Simulation summary

Within PBE, ordered Sc0.5Al0.5N (P3m1) (under uniaxial strain of +1.2% in the [11-20] direction) (remark: without LO-TO splitting) is found to have a highest Γ-point phonon frequency of 652 cm-1.
Within PBE, Heusler LiAg2In (Fm-3m) (+2% uniaxial strain along [111]) is found to have a D(E) averaged from about 0.2 eV below to about 0.2 eV above EF of 0.290 states/eV per atom, a mean Fermi velocity ⟨vF⟩ of 12.01 10⁵ m/s, a strain energy Es of 2.055 meV per atom and an applied uniaxial stress (σ > 0 for tension) of 1.869 GPa.
Ba2O6TiZr (P4/mmm) (under uniaxial strain of +2.4% in the [110] direction) was studied in PBE, where its ⟨ε⊥⟩ equals -0.539 %.
Within r2SCAN, potarite (PdHg) (P4/mmm) is found to have a cell volume per atom of 17.7 Å³/atom. In experiments on PdHg (P4/mmm), the volume is 16.91 Å³/atom (diffraction).
ZnSiN2 (P-6m2) was studied in LDA, where its D(E) averaged from about 0.2 eV below to about 0.2 eV above EF equals 0.377 states/eV per atom and its mean Fermi velocity ⟨vF⟩ equals 3.567 10⁵ m/s.
Within PBE+D3, Cs4SnPI3 (P-6m2) (+1.5% uniaxial strain along [0001], other dimensions held) is found to have an applied uniaxial stress (σ > 0 for tension) of 0.659 GPa.
Within LDA, CuGe2O5Ti (P3m1) is found to have a cell volume per atom of 12.7 Å³/atom.
Within revTPSS, C2TaZr (R-3m) (sheared by +3% between the [1-100] and [0001] axes) is found to have a D(E) averaged from about 0.2 eV below to about 0.2 eV above EF of 0.283 states/eV per atom, a mean Fermi velocity ⟨vF⟩ of 7.224 10⁵ m/s, a strain energy Es of 8.108 meV per atom and a shear stress τ of 7.211 GPa.
Within vdW-DF-cx, InSe (F-43m) is found to have a D(E) averaged from about 0.2 eV below to about 0.2 eV above EF of 0.545 states/eV per atom, a mean Fermi velocity ⟨vF⟩ of 5.174 10⁵ m/s and a structural energy difference relative to the R3m form of 254.0 meV per atom.
Within WC, Au7Rb4Sn2 (R-3m) (ε_biax = +2.25% in the (11-20) plane) is found to have a cell volume per atom of 30.4 Å³/atom. Experiment gives unstrained Au7Rb4Sn2 (R-3m) a volume of 29.88 Å³/atom (diffraction).
Within r2SCAN, NV (P6_3/mmc) is found to have a D(E) averaged from about 0.2 eV below to about 0.2 eV above EF of 0.323 states/eV per atom and a mean Fermi velocity ⟨vF⟩ of 2.824 10⁵ m/s.
InN4ScY2 (Cm) ((001)-plane biaxial strain: +2%, cell clamped out of plane) was studied in PET-OMAD-S (machine-learned potential), where its strain energy Es equals 12.61 meV per atom and its half-trace of the in-plane stress tensor (compression negative) equals 7.352 GPa.